{"compound": "TiMoN2", "space_group": "Amm2", "method": "DFT-r2SCAN", "remark": "doubtful", "electron-phonon resistivity at 300 K [μΩ-cm]": 36.6}
{"compound": "orthorhombic NbZr2TiN4", "space_group": "Pmm2", "method": "DFT-r2SCAN", "electron-phonon resistivity at 300 K [μΩ-cm]": 32.7}
{"compound": "PtRh3", "space_group": "Pmm2", "system": "on the lattice of PtAu3", "method": "DFT-r2SCAN", "remark": "doubtful", "electron-phonon resistivity at 300 K [μΩ-cm]": 78.3}
{"compound": "hexagonal Ti2Al", "space_group": "P63/mmc", "method": "DFT-PBEsol", "electron-phonon resistivity at 300 K [μΩ-cm]": 54.1}
{"compound": "TaRh", "space_group": "P21/m", "method": "DFT-PBEsol", "electron-phonon resistivity at 300 K [μΩ-cm]": 20.2}
{"compound": "orthorhombic Zn2PtAg", "space_group": "Pmmm", "method": "DFT-PBEsol", "electron-phonon resistivity at 300 K [μΩ-cm]": 6.7}
{"compound": "trigonal GaAl2N2P", "space_group": "P3m1", "system": "uniaxial strain ∥ [11-20]: -2.25%, transverse dimensions constant", "method": "DFT-PBEsol", "electron-phonon resistivity at 300 K [μΩ-cm]": 43.4}
{"compound": "tetragonal SrMgAg", "space_group": "P4/nmm", "method": "DFT-r2SCAN", "electron-phonon resistivity at 300 K [μΩ-cm]": 13.9}
{"compound": "hexagonal SrNiCuSi", "space_group": "P-6m2", "method": "DFT-r2SCAN", "electron-phonon resistivity at 300 K [μΩ-cm]": 13.2}
{"compound": "tetragonal MgY2Rh", "space_group": "P4/mmm", "method": "DFT-PBEsol", "electron-phonon resistivity at 300 K [μΩ-cm]": 30.6}
{"compound": "tetragonal HfTaCd", "space_group": "P4/nmm", "method": "DFT-PBEsol", "electron-phonon resistivity at 300 K [μΩ-cm]": 36.6}
{"compound": "tetragonal Y2Ti2GeSi", "space_group": "P4mm", "method": "DFT-PBEsol", "electron-phonon resistivity at 300 K [μΩ-cm]": 66.5}
{"compound": "tetragonal NiAuIn4", "space_group": "P4/mmm", "method": "DFT-PBEsol", "electron-phonon resistivity at 300 K [μΩ-cm]": 6.3}
{"compound": "D022 VNi3", "space_group": "I4/mmm", "method": "DFT-PBEsol", "electron-phonon resistivity at 300 K [μΩ-cm]": 13.9}
{"compound": "rhombohedral CaAu2Si", "space_group": "R-3m", "method": "DFT-PBEsol", "remark": "doubtful", "electron-phonon resistivity at 300 K [μΩ-cm]": 29.6}
{"compound": "tetragonal IrPd2Zn", "space_group": "I4/mmm", "method": "DFT-r2SCAN", "electron-phonon resistivity at 300 K [μΩ-cm]": 40.1}
{"compound": "HfVCN", "space_group": "P-6m2", "method": "DFT-r2SCAN", "remark": "doubtful", "electron-phonon resistivity at 300 K [μΩ-cm]": 52.8}
{"compound": "trigonal ZrTi5N6", "space_group": "P-3m1", "method": "DFT-PBEsol", "electron-phonon resistivity at 300 K [μΩ-cm]": 16.9}
{"compound": "Hf2MoSb", "space_group": "P4/mmm", "method": "DFT-r2SCAN", "electron-phonon resistivity at 300 K [μΩ-cm]": 31.4}
{"compound": "tetragonal AuCuIn4", "space_group": "I422", "method": "DFT-PBEsol", "electron-phonon resistivity at 300 K [μΩ-cm]": 9.8}
{"compound": "hexagonal Ti2NP", "space_group": "P63/mmc", "method": "DFT-r2SCAN", "electron-phonon resistivity at 300 K [μΩ-cm]": 21.5}
{"compound": "MoNi2", "space_group": "C2/c", "method": "DFT-PBEsol", "electron-phonon resistivity at 300 K [μΩ-cm]": 27.4}
{"compound": "trigonal InAuNiSn", "space_group": "P3m1", "system": "-0.75% equibiaxial strain in (11-20)", "method": "DFT-PBEsol", "electron-phonon resistivity at 300 K [μΩ-cm]": 7.9}
{"compound": "Nb2TiAu2", "space_group": "I4/mmm", "system": "on the lattice of Nb2VAu2", "method": "DFT-PBEsol", "electron-phonon resistivity at 300 K [μΩ-cm]": 32.7}
{"compound": "hexagonal beryllium", "space_group": "P63/mmc", "system": "sheared by +3.6% between the [0001] and [11-20] axes", "method": "DFT-PBEsol", "electron-phonon resistivity at 300 K [μΩ-cm]": 3.7, "experiment": "unstrained Be (α hcp, P63/mmc): resistivity 4 μΩ cm (293 K)"}
{"compound": "Sc2Ni2Si", "space_group": "Immm", "method": "DFT-PBEsol", "electron-phonon resistivity at 300 K [μΩ-cm]": 32.4}
{"compound": "RuNi2Cu", "space_group": "P-6m2", "method": "DFT-r2SCAN", "electron-phonon resistivity at 300 K [μΩ-cm]": 9.8}
{"compound": "tetragonal InTiPt6", "space_group": "P4/mmm", "method": "DFT-r2SCAN", "electron-phonon resistivity at 300 K [μΩ-cm]": 26.9}
{"compound": "RuB2-type osmium diboride", "system": "at 3 GPa", "method": "DFT-PBEsol", "electron-phonon resistivity at 300 K [μΩ-cm]": 24.5, "experiment": "OsB2 (orthorhombic, Pmmn) at ambient pressure: resistivity 36 μΩ cm (ceramic, 300 K, four-probe ac resistivity)"}
{"compound": "orthorhombic Ru7Ir", "space_group": "Cmm2", "method": "DFT-PBEsol", "electron-phonon resistivity at 300 K [μΩ-cm]": 7.0}
{"compound": "tetragonal BaPdGeSi2", "space_group": "I4mm", "method": "DFT-r2SCAN", "electron-phonon resistivity at 300 K [μΩ-cm]": 27.2}
{"compound": "hexagonal Ti4GeC2Sb", "space_group": "P-6m2", "method": "DFT-r2SCAN", "electron-phonon resistivity at 300 K [μΩ-cm]": 24.0}